PET-OMat-S (machine-learned potential) gives TiFe6Ge4Si2 (#191) an average volume per atom of 12.8 A^3/atom. TPSS predicts that L12 TiPd3 (Pm-3m) (+1.2% biaxial strain in the (111) plane) (remark: doubtful: the average over energy may be far from the value at the Fermi level itself, and can even change the other way) has a density of states within about 0.2 eV of the Fermi energy of 0.590 states/eV per atom and a mean carrier speed at the Fermi energy of 2.034 10⁵ m/s. DFT-r2SCAN gives Zr2SiGe3 (C2) an average volume per atom of 17.7 A^3/atom. LAK gives Pb5S2SeTe2 (#107) (+2.4% biaxial strain in the (110) plane) a strain energy per atom of 8.633 meV per atom and a half-trace of the in-plane stress tensor (compression negative) of 1.611 GPa. rev-vdW-DF2 predicts that H2TeNF5 (P21) (at 1.5 GPa) has a harmonic mean of the directional hole effective masses of 4.170 m_e. PET-OMAD-S (machine-learned potential) gives BiTe (#225) an enthalpy of formation of -0.09 eV per atom. Measurements on BiTe (P-3m1) find a formation enthalpy of -34 kJ/mol (298 K, EMF of concentration cells). DFT (LDA) gives ordered SrTe0.25Se0.75 (#139) a CBM effective mass of 0.35 m_e. mBEEF gives Cd6SiO8 (Fm-3m) (at 2 GPa) an average volume per atom of 13.1 A^3/atom. r2SCAN+rVV10 predicts that SnPtSSe3 (Pm) has an a of 5.723 Å, a b lattice parameter of 3.734 Å, a c-axis length of 6.439 Å, a ρ_calc of 7.035 g/cm³, an average nearest-neighbor distance of 2.498 Å and a β angle of the conventional unit cell of 91.48 deg. DFT-r2SCAN predicts that La2FeCdO6 (#148) has a density of states within about 0.2 eV of the Fermi energy of 0.171 states/eV per atom, a spin polarization P close to the Fermi level of 100 % and a largest local magnetic moment (spin contribution) of 3.520 Bohr magnetons. DFT-r2SCAN predicts that MgCd5Te6 (#156) (on the lattice of MgZn5Te6) has an average nearest-neighbor distance of 2.668 Å and a mean distance between the cadmium site and the 4 closest atoms of 2.683 Å. DFT-HSE06 predicts that SiZrTi2O8 (#89) has a computed band-gap energy of 2.36 eV. mBEEF predicts that KLiAuAs (#160) (on the lattice of KLiTlAs) has a density of states within about 0.2 eV of the Fermi energy of 0.159 states/eV per atom and a mean carrier speed at the Fermi energy of 4.830 10⁵ m/s. DFT-PBEsol predicts that Ba2TlPCl2 (#187) (+3% biaxial strain in the (0001) plane) has a CBM effective mass of 0.33 m_e. optPBE-vdW predicts that CdMg2ZnS4 (P3m1) has an average volume per atom of 23.2 A^3/atom. TASK gives CsRbNaAs (#186) a computed direct band gap of 1.865 eV. DFT-PBEsol predicts that K2SnH5F (I4mm) has a CBM effective mass of 0.48 m_e. rev-vdW-DF2 gives Sr10N4SeS3 (P1) (-2% biaxial strain in the (010) plane) a harmonic mean of the directional hole effective masses of 1.726 m_e. optB88-vdW gives Ta11W (Cmmm) a density of states within about 0.4 eV of the Fermi energy of 1.241 states/eV per atom. DFT-PBEsol gives HfGeSi2O8 (#119) a computed direct band gap of 1.612 eV. HSEsol gives MgZr2Pt4Zn (#166) (R-3m order with 50% unlike pairs) (remark: doubtful: it includes the strain energy of another functional's geometry) an E − E(R-3m order, 100% unlike pairs) of 33.86 meV per atom. vdW-DF3-opt2 predicts that MgIn2S4 (#166) (remark: doubtful) has a harmonic mean of the directional hole effective masses of 0.809 m_e. optB88-vdW predicts that Sc6AlGaO (#129) has a density of states within about 0.4 eV of the Fermi energy of 1.011 states/eV per atom. rev-vdW-DF2 predicts that Ba2CuO2Cl2 (I4/mmm) has a computed band-gap energy of 0.00 eV. DFT-HSE06 gives K2Au2ZrTe4 (C222) (C222 order with 100% unlike pairs) a computed band-gap energy of 1.74 eV. rev-vdW-DF2 gives Zr3S3Se2Te (#156) (on the lattice of Ti3S3Se2Te) an average nearest-neighbor distance of 2.614 Å and an average first-shell bond length around the Zr site of 2.578 Å. DFT-r2SCAN predicts that Sc4Fe (#87) (+1.5% uniaxial strain along [001]) has an average volume per atom of 21.2 A^3/atom. MACE-MPA-0 (machine-learned potential) gives BaCaTi2O6 (Pmm2) (+2.4% biaxial strain in the (100) plane, other dimensions held) a strain energy per atom of 9.143 meV per atom and a half-trace of the in-plane stress tensor (compression negative) of 4.340 GPa. DFT-r2SCAN gives CaCu2O2 (I41/amd) an average volume per atom of 13.1 A^3/atom. MACE-MPA-0 (machine-learned potential) gives NbAl5 (#155) a GH of 70.84 GPa, a Hill-averaged Young's modulus of 180.1 GPa, a c11 of 202.9 GPa, a c12 of 92.60 GPa, a c13 of 75.96 GPa and a c33 of 295.3 GPa. DFT-HSE06 predicts that HfTiO4 (P-421m) (-0.8% biaxial strain in the (001) plane) has a computed direct band gap of 4.098 eV. r2SCAN+D3(BJ) gives C5H6N2O4 (P-1) (at 1.5 GPa) (remark: doubtful) a CBM effective mass of 2.64 m_e.